DFT results

NiMg3Ca (Cmmm, No. 65) by r²SCAN -> calculated band gap 0.0 eV
Fe2U3Si7 (Cmmm, No. 65) by r²SCAN -> volume 16 Å³ per atom [lab value: volume = 16.44 Å³/atom (diffraction)]
Ba6Si2O (P21/c, No. 14) by r²SCAN -> mean Bader basin volume (Ba) 34.2 Å³, mean Bader basin volume (Si) 53.0 Å³, mean Bader basin volume (O) 17.5 Å³
BaGa2GeS6 (C2/c) by r2SCAN+rVV10 -> distance to the next valence band 0.33 eV
ordered SrPd2Ga1.5Al0.5 (P-4m2, No. 115) by r²SCAN -> mean Bader charge (Sr) 1.41 e, mean Bader charge (Pd) -1.18 e, mean Bader charge (Ga) 0.18 e, mean Bader charge (Al) 1.34 e
Bi2Au5Sb2 (C2/m, No. 12) by r2SCAN+rVV10 -> states at Fermi level with spin-orbit coupling 0.39 per eV per atom
CoS2 (C2/m) by HSE06 -> sizes of the largest moments within atomic spheres (Co) 0.82 μB [lab value: CoS2 (pyrite, Pa-3): ordered moment = 0.9 μB (for Co, 2 K)]
GaPt2ScCa (I-4m2, No. 119) by r²SCAN -> mean Bader charge (Ca) 1.45 e, mean Bader charge (Sc) 1.59 e, mean Bader charge (Pt) -1.61 e, mean Bader charge (Ga) 0.18 e